Pt₈Al (P-31m, trigonal), neutral Pt vacancy (VPt), Pt-rich limit / DFT-r2SCAN / E_form: 0.36 eV
HfTiBC (Cmcm) / DFT-r2SCAN / G-modulus: 187 GPa / modulus of elasticity: 441 GPa
B15AsN16 (C2/m) / HSE06+D3 / formation energy per atom: -1.21 eV/atom
Pb₂Ti₄O₉F₂ (C2/m, monoclinic) / DFT-HSE06 / calculated E_gap: 3.74 eV [observed: band gap 3.0 eV (powder, UV-visible diffuse reflectance)]
Cr₈PaSn₈As₇O₄₈ (C2, monoclinic) / r²SCAN+U (remark: the magnetic order is undecided) / magnetization M: 0.00 μB/atom
InI (Cmcm) / r²SCAN+rVV10 / formation energy per atom: -0.52 eV/atom [observed: formation enthalpy -27.8 kcal/mol (298 K)]
Er₃Zn₆Si₂ (R-3m, rhombohedral) / DFT-r2SCAN / cell volume per atom: 18.1 Å³ per atom
GeAs (R-3, rhombohedral) / DFT-r2SCAN / bulk elastic modulus: 17 GPa
NaSrBiO₃ (P2₁/c, monoclinic), H interstitial defect (Hᵢ) / the study of a defect in DD-RSH-CAM (with r²SCAN+rVV10's lattice and size correction) / depth of the hydrogen interstitial donor level below the conduction band edge, from DD-RSH-CAM: 1.60 eV / defect acceptor level above the VBM (DD-RSH-CAM): 3.30 eV / deepest defect level from the nearest band edge (DD-RSH-CAM): 1.60 eV / DD-RSH-CAM formation energy of H_i⁺ at the VBM referenced to H₂ gas: -1.70 eV
Y₃PtC (Cmcm, orthorhombic) / DFT-PBEsol / cell volume per atom: 20.9 Å³ per atom
Li2PtAl2 (R-3m) / DFT-r2SCAN / formation energy per atom: -0.74 eV/atom
Hg₃Zn₇Si₁₀As₂₀ (C2, monoclinic) / DFT-r2SCAN / formation energy per atom: -0.20 eV/atom